Simulation summary

As measured, O2Zr (P21/c) has a volume of 11.88 Å³/atom (diffraction). With rigid-ion Morse (force field), we obtain for monoclinic O2Zr (space group C2/m) a volume of 15.1 Å³/atom. With DFT (PBEsol), we obtain for epsilon-CoSi (biaxially strained by +1.6% in the (111) plane) a volume of 10.8 Å³/atom. Calculations on rhombohedral BiLi2NbO6 (space group R-3) (biaxially strained by -2% in the (11-20) plane) with DFT (PBEsol) yield a volume of 10.9 Å³/atom. Calculations on monoclinic Co2Ni2Sr3Zr3 (space group Cm) (biaxially strained by +1% in the (100) plane) with PET-OMat-S (machine-learned potential) yield a volume of 24.1 Å³/atom. In the lab, InS (Pnnm) shows a volume of 23.29 Å³/atom (diffraction). Calculations on rhombohedral InS (space group R3m) with PBE+D3 yield a volume of 26.5 Å³/atom. When Na6Sn2Zn (C2/m) is measured, the volume is 28.26 Å³/atom (293 K, diffraction). Calculations on monoclinic Na6Sn2Zn (space group C2/m) with optB88-vdW yield a volume of 28.2 Å³/atom. With DFT (PBE), we obtain for monoclinic Co4CuRu (space group C2/m) (-1.2% axial strain in the [100] direction) a volume of 11.5 Å³/atom. With MACE-MPA-0 (machine-learned potential), we obtain for trigonal Cd2S3Zn (space group P3m1) a volume of 24.2 Å³/atom. Experimentally, GaAs (F-43m) at ambient pressure has a volume of 22.59 Å³/atom (diffraction). With SevenNet-l3i5 (machine-learned potential), we obtain for GaAs (space group P63/mmc) (at 12 GPa) a volume of 17.4 Å³/atom. Calculations on cubic Cu4MgSn (space group F-43m) with DFT (PBEsol) yield a volume of 14.1 Å³/atom. With PBE+D3, we obtain for trigonal ordered CdSe0.5Te0.5 (space group P3m1) (biaxially strained by +1.5% in the (0001) plane) a volume of 32.2 Å³/atom. With DFT (PBEsol), we obtain for monoclinic Al6N5Sb (space group Cm) a volume of 13.5 Å³/atom. Measurements on O2Ti (Pbca) find a volume of 10.72 Å³/atom (diffraction). With rigid-ion Morse (force field), we obtain for brookite O2Ti a volume of 10.8 Å³/atom. Calculations on rhombohedral ordered CdSe0.2Te0.8 (space group R3m) with bond-order (force field) yield a volume of 32.7 Å³/atom. With GFN1-xTB (tight binding), we obtain for CSi2 (space group P-3m1) (remark: doubtful: it relaxed to a cell whose proportions differ from the given one's by over 8%) a volume of 14.5 Å³/atom. Calculations on Fe4AsPCl2 (space group P4mm) (no spin) with PBE+D3(BJ) yield a volume of 16.2 Å³/atom. Calculations on cubic Co3Fe (space group Pm-3m) with CHGNet 0.3.0 (machine-learned potential) yield a volume of 11.0 Å³/atom. Experiment gives unstrained GeTeZr (P4/nmm) a volume of 21.42 Å³/atom (diffraction). Calculations on tetragonal GeTeZr (space group P4/nmm) (+1.2% axial strain in the [001] direction) with PET-OMat-S+D3(BJ) (machine-learned potential) yield a volume of 21.2 Å³/atom. With MACE-MPA-0 (machine-learned potential), we obtain for cubic AgGaLiPt (space group F-43m) a volume of 15.5 Å³/atom. Experiment gives SbY (Fm-3m) at ambient pressure a volume of 29.28 Å³/atom (diffraction). With LAK, we obtain for rock-salt SbY (space group Fm-3m) (at a pressure of 6 GPa) a volume of 28.5 Å³/atom. Calculations on Ag2Br3 (space group R-3c) with r2SCAN meta-GGA yield a volume of 26.4 Å³/atom. With MACE-MPA-0 (machine-learned potential), we obtain for CaTaFe4 (space group F-43m) a volume of 14.6 Å³/atom. Measurements on S (Fddd) find a volume of 25.78 Å³/atom (diffraction). Calculations on trigonal S (space group P3121) with r2SCAN meta-GGA yield a volume of 26.9 Å³/atom. With r2SCAN meta-GGA, we obtain for tetragonal ordered W0.5Mo0.5O3 (space group P4/nmm) (biaxially strained by +0.5% in the (001) plane) a volume of 14.2 Å³/atom.